DFT-HSE06 run on BaPtS6 (P-1) finished: computed maximum bandgap in the neighbourhood of the Fermi energy = 2.364 eV, computed E_gap (HOMO-LUMO) = 2.364 eV
DFT-HSE06 run on Cs4ClI3 (Cmmm, no. 65), neutral I self-interstitial (I(i)), simulation box of 32 atoms (remark: doubtful: the cell, or its vacuum, may be too small for this result) finished: computed maximum bandgap in the neighbourhood of the Fermi energy = 3.490 eV, computed E_gap (HOMO-LUMO) = 0.000 eV
DFT (LDA) run on Mg2HgZn2Te5 (Imm2, no. 44), neutral Hg self-interstitial (Hg(i)), simulation box of 30 atoms finished: computed maximum bandgap in the neighbourhood of the Fermi energy = 0.768 eV, computed E_gap (HOMO-LUMO) = 0.768 eV
DFT-PBEsol run on Al3PO7 (R3m), neutral O vacancy (3-fold site), 33-atom cell finished: computed maximum bandgap in the neighbourhood of the Fermi energy = 3.753 eV, computed E_gap (HOMO-LUMO) = 3.753 eV
HISS run on Be2Zn3SSe4 (I-4m2, no. 119), P-for-S substitution (P(S)), 1 out of 5 finished: computed maximum bandgap in the neighbourhood of the Fermi energy = 2.008 eV, computed E_gap (HOMO-LUMO) = 1.095 eV, net spin magnetic moment per cell = 1 μ_B, maximum local spin moment = 0.371 μ_B
DFT-HSE06 run on Ag2InBSe4 (I-4, no. 82), Ti-for-In substitution (Ti(In)), 1 out of 4 finished: computed maximum bandgap in the neighbourhood of the Fermi energy = 1.568 eV, computed E_gap (HOMO-LUMO) = 1.568 eV, net spin magnetic moment per cell = 1 μ_B, maximum local spin moment = 0.887 μ_B
TM run on Ga3AlSiO8 (Cm, no. 8) finished: computed maximum bandgap in the neighbourhood of the Fermi energy = 3.193 eV, computed E_gap (HOMO-LUMO) = 3.193 eV
B3LYP run on Na2PdH4 (I4/mmm, no. 139), neutral O in an interstitial position (O(i)), simulation box of 28 atoms finished: computed maximum bandgap in the neighbourhood of the Fermi energy = 3.941 eV, computed E_gap (HOMO-LUMO) = 3.941 eV
DFT-HSE06 run on lanthanum zirconium oxide (La2Zr2O7) (Fd-3m, no. 227), Mn-for-Zr substitution (Mn(Zr)), 1 out of 8 finished: computed maximum bandgap in the neighbourhood of the Fermi energy = 3.726 eV, computed E_gap (HOMO-LUMO) = 3.726 eV, net spin magnetic moment per cell = 3 μ_B, maximum local spin moment = 2.867 μ_B
DFT-HSE06 run on K3In2Br5 (I4/mmm, no. 139) finished: computed maximum bandgap in the neighbourhood of the Fermi energy = 2.437 eV, computed E_gap (HOMO-LUMO) = 2.437 eV
DFT (LDA) run on Zr3Si3N8 (R3), O substituting for N (next to 3 Zr), 1 in 16 finished: computed maximum bandgap in the neighbourhood of the Fermi energy = 2.370 eV, computed E_gap (HOMO-LUMO) = 0.000 eV
SCAN+rVV10 run on stannite-type Cu2CdSnTe4 finished: computed maximum bandgap in the neighbourhood of the Fermi energy = 0.390 eV, computed E_gap (HOMO-LUMO) = 0.000 eV
DFT-PBEsol run on V2AgO6 (P-1, no. 2), neutral antisite vanadium on the Ag sublattice, simulation box of 36 atoms finished: computed maximum bandgap in the neighbourhood of the Fermi energy = 0.525 eV, computed E_gap (HOMO-LUMO) = 0.438 eV
GW (G₀W₀@HSE06) run on YTiNO2 (I212121, no. 24), As-for-N substitution (As(N)), 1 out of 8 finished: computed maximum bandgap in the neighbourhood of the Fermi energy = 2.227 eV, computed E_gap (HOMO-LUMO) = 2.227 eV
DFT-r2SCAN run on MgHgTe2 (I-42d, no. 122), Ag-for-Mg substitution (Ag(Mg)), 10% Ag doping finished: computed maximum bandgap in the neighbourhood of the Fermi energy = 1.088 eV, computed E_gap (HOMO-LUMO) = 0.000 eV
DFT-PBEsol run on Ga2Ti2O7 (P21/c, no. 14) finished: computed maximum bandgap in the neighbourhood of the Fermi energy = 3.254 eV, computed E_gap (HOMO-LUMO) = 3.254 eV
r2SCAN0 run on Pb7S6Se (R-3, no. 148) finished: computed maximum bandgap in the neighbourhood of the Fermi energy = 1.917 eV, computed E_gap (HOMO-LUMO) = 1.917 eV
DFT-HSE06 run on Cu2HgSnS2Se2 (C2, no. 5), neutral Hg vacancy defect (Vac(Hg)), simulation box of 32 atoms finished: computed maximum bandgap in the neighbourhood of the Fermi energy = 0.711 eV, computed E_gap (HOMO-LUMO) = 0.000 eV
PBEsol+D3 run on HgIn2Se2Te2 (C2), Ga substituting for In (site 1 of 2), 1 in 10 finished: computed maximum bandgap in the neighbourhood of the Fermi energy = 0.563 eV, computed E_gap (HOMO-LUMO) = 0.563 eV
DFT-HSE06 run on CdZn5S3Se3 (Cm, no. 8), neutral antisite S on the Se sublattice (S(Se)) (site 3 of 3), simulation box of 36 atoms finished: computed maximum bandgap in the neighbourhood of the Fermi energy = 2.496 eV, computed E_gap (HOMO-LUMO) = 2.496 eV
DFT-PBEsol run on MnNiF6 (R-3, no. 148), neutral antisite Mn on the Ni sublattice (Mn(Ni)), simulation box of 32 atoms finished: computed maximum bandgap in the neighbourhood of the Fermi energy = 0.297 eV, computed E_gap (HOMO-LUMO) = 0.000 eV
HISS run on Ba4Sr4Ge4AsSe15 (Cm, no. 8) finished: computed maximum bandgap in the neighbourhood of the Fermi energy = 1.266 eV, computed E_gap (HOMO-LUMO) = 1.198 eV, maximum local spin moment = 0.404 μ_B
PBE0 run on SnGeO4 (Cmmm), Se substituting for O (next to 2 Ge and 1 Sn), 1 in 16 finished: computed maximum bandgap in the neighbourhood of the Fermi energy = 1.939 eV, computed E_gap (HOMO-LUMO) = 1.939 eV
DFT-HSE06 run on Sn2TiO4 (P42/mbc, no. 135), Na-for-Sn substitution (Na(Sn)), 1 out of 8 finished: computed maximum bandgap in the neighbourhood of the Fermi energy = 1.536 eV, computed E_gap (HOMO-LUMO) = 0.000 eV [measured: Sn2TiO4 (P42/mbc): optical gap = 1.5 eV (roughly, the onset of the photovoltage, at an unstated temperature, by surface photovoltage spectroscopy, on a powder)]
DFT (LDA) run on K2P3 (Fmmm), neutral P vacancy (4-fold site), 30-atom cell (remark: doubtful) finished: computed maximum bandgap in the neighbourhood of the Fermi energy = 0.351 eV
DFT-HSE06 run on CsLi2YBr6 (P1, no. 1) finished: computed maximum bandgap in the neighbourhood of the Fermi energy = 5.525 eV, computed E_gap (HOMO-LUMO) = 5.525 eV
DFT-HSE06 run on LiNbCoAl (F-43m, no. 216), Ti-for-Nb substitution (Ti(Nb)), 1 out of 16 finished: computed maximum bandgap in the neighbourhood of the Fermi energy = 0.955 eV, computed E_gap (HOMO-LUMO) = 0.000 eV
DFT-r2SCAN run on geikielite (magnesium titanium trioxide) (R-3, no. 148), C-for-O substitution (C(O)), 1 out of 24 finished: computed maximum bandgap in the neighbourhood of the Fermi energy = 1.200 eV, computed E_gap (HOMO-LUMO) = 1.200 eV [measured: undoped MgTiO3 (geikielite, R-3): band gap = 3.7 eV]
r2SCAN-L run on alpha-Ga4GeO8 (C2/m) finished: computed maximum bandgap in the neighbourhood of the Fermi energy = 2.605 eV, computed E_gap (HOMO-LUMO) = 2.605 eV
DFT-HSE06 run on In5Al2P7 (P1, no. 1), Si-for-Al substitution (Si(Al)) (site 1 of 2), 1 out of 4 finished: computed maximum bandgap in the neighbourhood of the Fermi energy = 1.693 eV, computed E_gap (HOMO-LUMO) = 0.000 eV
r2SCAN+D3(BJ) run on chalcopyrite AISe, S-for-Se substitution (S(Se)), 1 out of 20 finished: computed maximum bandgap in the neighbourhood of the Fermi energy = 0.420 eV, computed E_gap (HOMO-LUMO) = 0.420 eV [measured: undoped AgInSe2 (I-42d): band gap = 1.2 eV]
DD-RSH-CAM run on strontium dialuminate (SrAl4O7) (C2/c, no. 15), Na-for-Sr substitution (Na(Sr)), 1 out of 4 (remark: doubtful) finished: computed maximum bandgap in the neighbourhood of the Fermi energy = 5.198 eV [measured: SrAl4O7 (C2/c): optical gap = 5.11 eV (powder, doped with 15% Dy3+, combustion synthesis, UV absorption)]